First-principles data

At the MACE-MPA-0 (machine-learned potential) level, ordered In0.5Al0.5N in Cm (-0.8% biaxial strain in the (001) plane) shows a volume of 13 A^3/atom.

According to PW91, cubic aluminum antimonide has a volume of 31 A^3/atom. In experiments on it, the volume is 28.86 Å³/atom (diffraction).

According to PBEsol, face-centered cubic gold has a volume of 17 A^3/atom. Experimentally, it has a volume of 16.96 Å³/atom (diffraction).

At the rev-vdW-DF2 level, β-lead(II) oxide shows a volume of 20 A^3/atom. In the lab, it shows a volume of 19.30 Å³/atom (diffraction).

At the r2SCAN level, cubic perovskite NbSrO3 in Pm-3m shows a volume of 13 A^3/atom. In experiments on NbSrO3 (Pnma), the volume is 13.07 Å³/atom (diffraction).

At the PBE level, SnGe2SiS5 in Cm shows a volume of 22 A^3/atom.

According to PBE, ZrSiGe2S8 in Immm has a volume of 21 A^3/atom.

According to PBEsol, Sb2SeTe2 in C2/m (+1% biaxial strain in the (001) plane) has a volume of 30 A^3/atom. Experimentally, unstrained Sb2SeTe2 (R-3m) has a volume of 30.32 Å³/atom (302 K, diffraction).

According to AM05, zinc-blende cadmium sulfide (-1% uniaxial strain along [111]) has a volume of 25 A^3/atom. In experiments on unstrained CdS (F-43m), the volume is 24.81 Å³/atom (diffraction).

According to PBE, Al2LaRbGe2 in Pmm2 has a volume of 27 A^3/atom.

At the PET-MAD-S 1.6 (machine-learned potential) level, Na2KSbI6 in P4/m shows a volume of 45 A^3/atom.

At the RPBE level, Zn3As2 (zinc arsenide) in Pn-3m shows a volume of 21 A^3/atom. When it is measured, the volume is 19.61 Å³/atom (diffraction).